DFT-LDA predicts that GeSc$_2$Te$_4$ [R3m] has an atomic volume of 27.2 Å^3/atom.
PET-OMAD-S (machine-learned potential) predicts that Al$_3$As$_2$P [Imm2] has an atomic volume of 22.0 Å^3/atom.
PET-MAD-S 1.6 (machine-learned potential) gives AsGaInP [Pm] an atomic volume of 24.2 Å^3/atom.
DFT (PBEsol) gives Cl$_6$Cs$_4$Zn [Im$\bar{3}$m] (-1.5% uniaxial deformation along [001]) an atomic volume of 39.8 Å^3/atom.
SevenNet-0 (machine-learned potential) gives Cu$_5$In$_3$O$_4$ [Cm] (-3% (010) biaxial strain) an atomic volume of 15.9 Å^3/atom.
DFT (r2SCAN) predicts that Cd$_3$In$_2$O$_8$Sn [Cm] has an atomic volume of 14.4 Å^3/atom.
DFT (PBE) predicts that half-Heusler AsCoTi (pressure: 5 GPa) has an atomic volume of 14.3 Å^3/atom.
EAM (force field) predicts that B2 NiAl [Pm-3m] (+1% uniaxial strain along [111]) has an atomic volume of 13.4 Å^3/atom. Experimentally, unstrained NiAl (Pm-3m) has a volume of 11.96 Å³/atom (diffraction).